formula; symmetry; case; theory; remark; result; experiment
(11-20) WTiSi2C4 surface; P3m1, No. 156; 7.9 Å film; HSE12s; -; density of states within about 0.2 eV of the Fermi energy 0.227 states/eV per atom; -
(100) FeCuAl surface; P4/nmm, No. 129; 4.4 Å film; HSE06; -; "density of states within about 0.2 eV of the Fermi energy 0.425 states/eV per atom; spin polarization near the Fermi level -50.74 %; maximum site-projected spin moment 3.198 μB"; -
Y2AgSe; Cmcm, No. 63; -; r²SCAN; -; density of states within about 0.2 eV of the Fermi energy 0.521 states/eV per atom; -
(110) V3Mo surface; Cmcm, No. 63; 14.6 Å film; r²SCAN; -; density of states within about 0.2 eV of the Fermi energy 1.246 states/eV per atom; -
(101) Co2ZnAl3 surface; P4/mmm, No. 123; 10.9 Å film; HSE06; -; "density of states within about 0.2 eV of the Fermi energy 0.268 states/eV per atom; spin polarization near the Fermi level -7.85 %; maximum site-projected spin moment 1.672 μB"; -
AmP (americium monophosphide); Fm-3m, No. 225; (110) face, 11.9 Å film; PBEsol+SOC; -; "density of states within about 0.2 eV of the Fermi energy 1.859 states/eV per atom; maximum site-projected spin moment 5.949 μB; highest atom-resolved orbital moment mL in absolute value 1.200 μB"; -
(100) YPdBC surface; P4/nmm, No. 129; 7.4 Å film; BEEF-vdW; -; density of states within about 0.2 eV of the Fermi energy 0.269 states/eV per atom; -
Ba2Cu4Zn5; C2/m; (100) surface, 15.3 Å film; optPBE-vdW; -; density of states within about 0.2 eV of the Fermi energy 0.460 states/eV per atom; -
(11-20) HfPd4Al3 surface; R-3m, No. 166; 11.0 Å film; PBEsol; -; density of states within about 0.2 eV of the Fermi energy 0.475 states/eV per atom; -
La2PtPd2; Immm; (010) surface, 13.3 Å film; rev-vdW-DF2; -; density of states within about 0.2 eV of the Fermi energy 0.743 states/eV per atom; -
(100) NpCu2Ge2 surface; I4/mmm, No. 139; 4.0 Å film; PBEsol; -; "density of states within about 0.2 eV of the Fermi energy 1.464 states/eV per atom; spin polarization near the Fermi level 81.20 %; maximum site-projected spin moment 3.703 μB"; -
La2Rh2In3; C2/m, No. 12; -; HSE06; -; density of states within about 0.2 eV of the Fermi energy 0.525 states/eV per atom; -
(001) EuGa surface; C2/m, No. 12; 15.7 Å film; PBEsol; -; "density of states within about 0.2 eV of the Fermi energy 1.312 states/eV per atom; spin polarization near the Fermi level 50.25 %; maximum site-projected spin moment 6.906 μB"; -
In2AlN2As; Imm2, No. 44; -; rev-vdW-DF2; -; density of states within about 0.2 eV of the Fermi energy 0.042 states/eV per atom; -
Co; Fm-3m; -; PBEsol+SOC; -; "density of states within about 0.2 eV of the Fermi energy 1.143 states/eV per atom; maximum site-projected spin moment 1.619 μB; highest atom-resolved orbital moment mL in absolute value 0.068 μB"; Co (cubic close-packed (fcc), nanocrystalline, Fm-3m): ordered moment 1.8 μB (film, 21.6 nm, for Co, 300 K, SQUID magnetometry)
(100) ZrNi2Cu surface; I4/mmm, No. 139; 5.7 Å film; r2SCAN+rVV10; -; density of states within about 0.2 eV of the Fermi energy 0.920 states/eV per atom; -
BaCoNiP2; I-4m2, No. 119; -; r²SCAN; -; density of states within about 0.2 eV of the Fermi energy 0.832 states/eV per atom; -
(100) CaMgZn2Al surface; I-4m2, No. 119; 8.4 Å film; LDA; -; density of states within about 0.2 eV of the Fermi energy 0.592 states/eV per atom; -
WRu6Al5; Cmmm; (010) surface, 19.0 Å film; WC; -; density of states within about 0.2 eV of the Fermi energy 0.600 states/eV per atom; -
BaCu4P2; R-3m, No. 166; -; PBEsol; -; "density of states within about 0.2 eV of the Fermi energy 0.287 states/eV per atom; GH 28.81 GPa; Young's modulus (Voigt–Reuss–Hill average) 78.83 GPa; c11 172.8 GPa; c12 82.49 GPa; c13 57.98 GPa"; -
(11-20) Ru3Co2Ni surface; P3m1, No. 156; 6.6 Å film; PBEsol; -; "density of states within about 0.2 eV of the Fermi energy 1.325 states/eV per atom; spin polarization near the Fermi level -33.29 %; maximum site-projected spin moment 1.919 μB"; -
(110) MgZrPdZn surface; F-43m, No. 216; 4.6 Å film; WC; -; density of states within about 0.2 eV of the Fermi energy 0.658 states/eV per atom; -
NbMn2S6; C2/m, No. 12; 2D form, 2 layers; r2SCAN+rVV10; -; "density of states within about 0.2 eV of the Fermi energy 0.316 states/eV per atom; spin polarization near the Fermi level -66.17 %; maximum site-projected spin moment 2.874 μB"; -
V4Cr; R-3m, No. 166; -; LDA; -; density of states within about 0.2 eV of the Fermi energy 1.393 states/eV per atom; -
(100) Hf2PdSi2 surface; C2/m, No. 12; 13.4 Å film; r2SCAN-L; -; density of states within about 0.2 eV of the Fermi energy 0.475 states/eV per atom; -
(110) Cs2TcBr6 surface; Fm-3m, No. 225; 14.8 Å film; optB88-vdW; -; density of states within about 0.2 eV of the Fermi energy 1.570 states/eV per atom; -
(001) CaGa2Sn surface; Pnma, No. 62; 11.3 Å film; r2SCAN+D3(BJ); doubtful; density of states within about 0.2 eV of the Fermi energy 0.373 states/eV per atom; -
(0001) TaIr3 surface; R-3m, No. 166; 4.5 Å film; r2SCAN+SOC; -; density of states within about 0.2 eV of the Fermi energy 1.129 states/eV per atom; -
(100) Hf2Ga2Al surface; Fdd2, No. 43; 9.3 Å film; HSE06; -; density of states within about 0.2 eV of the Fermi energy 0.466 states/eV per atom; -
(001) Hf4NbN4 surface; I4/m, No. 87; 6.8 Å film; r2SCAN+rVV10; -; density of states within about 0.2 eV of the Fermi energy 0.427 states/eV per atom; -
(100) Ag3Cu4 surface; I4/mmm, No. 139; 4.2 Å film; HSE12s; -; density of states within about 0.2 eV of the Fermi energy 0.247 states/eV per atom; -
(10-10) LaRhIn surface; P-62m, No. 189; 19.6 Å film; r2SCAN+D3(BJ); -; density of states within about 0.2 eV of the Fermi energy 0.685 states/eV per atom; -